A N substitutional on O (N_O) (site 3 of 4) in GaIn₃Cu₄O₈ (space group P2/m) (sublattice concentration 1/16) was studied in r2SCAN+D4, where its calculated largest energy gap near the Fermi level equals 0.637 eV and its calculated electronic gap between occupied and empty levels equals 0.000 eV.

Within r2SCAN0, a Sc substitutional on Cd (Sc_Cd) in stannite-type CdCu₂GeTe₄ (sublattice concentration 1/4) (remark: doubtful: the moment doesn't fit the electron count, so bands are partly filled on this k-mesh) is found to have a calculated largest energy gap near the Fermi level of 0.283 eV, a calculated electronic gap between occupied and empty levels of 0.000 eV, a total spin moment ms of the cell of 0.750 Bohr magnetons and a maximum site-projected spin moment of 0.202 Bohr magnetons.

Within HSE06, SnFeLaCaO₆ (space group Pc) (remark: not the ground state) is found to have a calculated largest energy gap near the Fermi level of 3.276 eV, a calculated electronic gap between occupied and empty levels of 3.276 eV and a maximum site-projected spin moment of 4.181 Bohr magnetons.

A neutral Hf antisite on the Ti site (Hf_Ti) (site 1 of 2) in Ti₃HfO₈ (space group Immm) (36 atoms/cell) was studied in HSE06, where its calculated largest energy gap near the Fermi level equals 3.610 eV and its calculated electronic gap between occupied and empty levels equals 3.610 eV.

Zn₆HgCdTe₈ (space group Cm) was studied in HSE06, where its calculated largest energy gap near the Fermi level equals 1.527 eV and its calculated electronic gap between occupied and empty levels equals 1.527 eV.

Within HSE06, PbK₄F₆ (space group R-3c) is found to have a calculated largest energy gap near the Fermi level of 6.121 eV and a calculated electronic gap between occupied and empty levels of 6.121 eV.

A neutral I monovacancy (V_I) (site 2 of 2) in TlMoOI₄ (space group P1) (28 atoms/cell) was studied in r2SCAN (remark: not the ground state), where its calculated largest energy gap near the Fermi level equals 0.343 eV and its calculated electronic gap between occupied and empty levels equals 0.343 eV.

Zn3GeTe2F6 (space group C2) was studied in Hartree-Fock, where its calculated largest energy gap near the Fermi level equals 8.944 eV and its calculated electronic gap between occupied and empty levels equals 8.944 eV.

Sn₄GeSSe₉ (space group P1) was studied in HSE06+D3(BJ), where its calculated largest energy gap near the Fermi level equals 0.623 eV and its calculated electronic gap between occupied and empty levels equals 0.623 eV.

A Se substitutional on Sn (Se_Sn) in rutile stannic oxide (space group P4₂/mnm) (sublattice concentration 1/8) was studied in EV93, where its calculated largest energy gap near the Fermi level equals 1.932 eV and its calculated electronic gap between occupied and empty levels equals 1.932 eV. As measured, undoped SnO2 (P42/mnm) has a band gap of 3.5 eV (approximate).

Within optB86b-vdW, BeCd3Zn2Te6 (space group P1) is found to have a calculated largest energy gap near the Fermi level of 0.984 eV and a calculated electronic gap between occupied and empty levels of 0.984 eV.

chalcopyrite ZnSiAs2 (space group I-42d) was studied in SOGGA, where its calculated largest energy gap near the Fermi level equals 0.921 eV and its calculated electronic gap between occupied and empty levels equals 0.921 eV. Experiment gives it a band gap of 1.74 eV.

Within HSE06+D3(BJ), Hg₂CdS₃ (space group C2) is found to have a calculated largest energy gap near the Fermi level of 2.213 eV and a calculated electronic gap between occupied and empty levels of 2.213 eV.

In3P2As (space group P63mc) was studied in SCAN0, where its calculated largest energy gap near the Fermi level equals 1.852 eV and its calculated electronic gap between occupied and empty levels equals 1.852 eV.

Within HSE06, W substituting for Ag in Ag2CdGeS4 (space group Pmn21) (1 in 8) is found to have a calculated largest energy gap near the Fermi level of 0.435 eV, a calculated electronic gap between occupied and empty levels of 0.435 eV, a total spin moment ms of the cell of 1 Bohr magnetons and a maximum site-projected spin moment of 0.675 Bohr magnetons. Measurements on undoped Ag2CdGeS4 (Pna21) find a band gap of 2.32 eV (UV/vis/NIR diffuse reflectance).

Within evGW@r2SCAN, ferroelectric LN is found to have a calculated largest energy gap near the Fermi level of 5.833 eV and a calculated electronic gap between occupied and empty levels of 5.833 eV. When it is measured, the band gap is 4.0 eV (approximate).

A Pb substitutional on Li (Pb_Li) in LiHFeAsO₅ (space group P-1) (sublattice concentration 1/4) was studied in SCAN0 (remark: not the ground state), where its calculated largest energy gap near the Fermi level equals 1.732 eV, its calculated electronic gap between occupied and empty levels equals 1.168 eV, its total spin moment ms of the cell equals 19 Bohr magnetons and its maximum site-projected spin moment equals 4.358 Bohr magnetons.

cubic double perovskite strontium aluminum niobate was studied in ωB97X, where its calculated largest energy gap near the Fermi level equals 9.672 eV and its calculated electronic gap between occupied and empty levels equals 9.672 eV.

B substituting for Be in Be3ZnTe4 (space group P-43m) (16.7% B) was studied in r2SCAN, where its calculated largest energy gap near the Fermi level equals 0.829 eV and its calculated electronic gap between occupied and empty levels equals 0.000 eV.

A Cd substitutional on Zn (Cd_Zn) (site 2 of 2) in Zn₂MgO₃ (space group P2₁/m) (sublattice concentration 1/8) was studied in evGW0@r2SCAN, where its calculated largest energy gap near the Fermi level equals 3.755 eV and its calculated electronic gap between occupied and empty levels equals 3.755 eV. In the lab, Zn2MgO3 (alloy, P63mc) shows a band gap of 3.99 eV (film, optical transmission).

Within TASK, Ge₂Sb₄Se₃Te₅ (space group R3m) is found to have a calculated largest energy gap near the Fermi level of 0.258 eV and a calculated electronic gap between occupied and empty levels of 0.258 eV.

Within DSH, a neutral O monovacancy (V_O) (site 3 of 4) in Al₄MgO₇ (space group C2/c) (48 atoms/cell) is found to have a calculated largest energy gap near the Fermi level of 5.844 eV and a calculated electronic gap between occupied and empty levels of 5.844 eV.

A Sn substitutional on Nb (Sn_Nb) (site 2 of 2) in MoNb₂O₈ (space group P1) (sublattice concentration 1/6) was studied in optPBE-vdW, where its calculated largest energy gap near the Fermi level equals 1.943 eV and its calculated electronic gap between occupied and empty levels equals 0.000 eV.

A neutral Bi vacancy (site 1 of 2) in Bi2InFeO6 (space group R3) (30-atom cell) was studied in DD-r2SCANH, where its calculated largest energy gap near the Fermi level equals 0.614 eV, its calculated electronic gap between occupied and empty levels equals 0.000 eV, its total spin moment ms of the cell equals 12 Bohr magnetons and its maximum site-projected spin moment equals 4.185 Bohr magnetons.